Computed values

InAl3P4 in P-4m2 / PBEsol / volume 22 Å³/atom
cubic AsMgNa in #216 / PBEsol / volume 23 Å³/atom [measured: AsMgNa (P4/nmm): volume 23.18 Å³/atom (diffraction)]
Lu2TeS in R3m / r2SCAN / volume 23 Å³/atom
trigonal BaO$_8$SSeSr in #156, +1% biaxial strain parallel to (10$\bar{1}$0) / PBEsol / volume 18 Å³/atom
ScInO3 in Pnma / N12 / volume 12 Å³/atom
cubic CMg$_2$Sc$_6$ in #225 / mBEEF / volume 22 Å³/atom
monoclinic Ga$_2$Ge$_3$InLa$_3$Y$_3$ in #5, -1.5% biaxial strain parallel to (001) / HISS / volume 26 Å³/atom
CaGeO$_3$ perovskite in #62, -0.75% biaxial strain parallel to (100) / r2SCAN+D3(BJ) / volume 10 Å³/atom [measured: unstrained CaGeO3 (Pnma): volume 10.32 Å³/atom (diffraction)]
rhombohedral ordered Cd$_{0.25}$Zn$_{0.75}$Te in #160, [11$\bar{2}$0] axis strained uniaxially by +1.5% / r2SCAN / volume 30 Å³/atom
orthorhombic Ra$_3$S$_4$Sr in #65 / LDA / volume 32 Å³/atom
Zn3GaAlO6 in R3m / HISS / volume 11 Å³/atom
cubic AsBaLuO$_6$Sr in #216 / MACE-MPA-0 (machine-learned potential) / volume 13 Å³/atom
hexagonal ordered Mg$_{0.5}$Zn$_{0.5}$O in #187, at p = 4.5 GPa / WC / volume 11 Å³/atom
tetragonal AuInPd$_2$ in #99 / r2SCAN+D3(BJ)-ATM / volume 17 Å³/atom
trigonal Cd$_3$Se$_5$Sn$_3$Te in #156 / r2SCAN / volume 34 Å³/atom
monoclinic ordered Sn$_{0.25}$Si$_{0.375}$Ge$_{0.375}$ in #6, [001] axis strained uniaxially by +1% / r2SCAN / volume 25 Å³/atom
hexagonal B$_2$LuRu$_3$ in #191 / r2SCAN+SOC / volume 13 Å³/atom [measured: volume 12.88 Å³/atom (diffraction)]
rhombohedral AsCdGaSe in #160 / WC / volume 25 Å³/atom
hexagonal MoP$_4$TaW$_2$ in #187 / PBEsol / volume 15 Å³/atom
CoGe in Pnma, -1% biaxial strain in the (010) plane / HSE06 / volume 12 Å³/atom
Cu2In in Cmcm, +1.5% biaxial strain in the (001) plane / HISS / volume 15 Å³/atom
rhombohedral Al$_4$BNP$_4$ in #160 / HSE06 / volume 16 Å³/atom
tetragonal CoHg$_2$Ni in #123 / PET-OMat-S (machine-learned potential) (remark: not the ground state) / volume 16 Å³/atom
orthorhombic IrRh$_2$W in #63 / r2SCAN / volume 14 Å³/atom
rhombohedral PbS$_2$Sr in #166 / PBEsol / volume 26 Å³/atom
monoclinic AsHSr in #11 / r2SCAN / volume 22 Å³/atom
rhombohedral Au$_2$SbSn in #166 / r2SCAN / volume 23 Å³/atom
CdPtSn2O6 in Cmmm, at 6 GPa / PBEsol / volume 12 Å³/atom
orthorhombic CaIrLaZn in #38 / HSE06 / volume 25 Å³/atom
diamond (C), +2.4% biaxial strain parallel to (110) / AIREBO (force field) / volume 6 Å³/atom [measured: unstrained C (Fd-3m): volume 5.67 Å³/atom (diffraction)]
orthorhombic K$_2$Pt$_3$Se$_4$ in #69 / SevenNet-l3i5 (machine-learned potential) / volume 28 Å³/atom
tetragonal Gd$_2$InLa in #123 / HSE06 (remark: not the ground state) / volume 32 Å³/atom